First-principles data

crystal, space group, system, theory, remark, average volume per atom [Å³ per atom], experiment
AgAlS₂, P3m1, +3% biaxial strain in the (0001) plane, PET-MAD-S 1.6 (machine-learned potential), -, 19.1, unstrained AgAlS2 (P3m1): volume = 18.14 Å³/atom (diffraction)
Mn₂NiPt₉, P3̄m1, +0.8% biaxial strain in the (0001) plane, HSE06, doubtful, 15.0, -